At the rVV10 level, TaSe2 (R-3m) (+1% biaxial strain in the (0001) plane) shows a V/N of 24 Å³/atom. Experiment gives unstrained TaSe2 (P63/mmc) a volume of 21.58 Å³/atom (diffraction). At the DFT-PBEsol level, MgYAlPb2 (P3m1) (remark: without LO-TO splitting) shows a highest optical phonon frequency at Γ of 228 cm-1.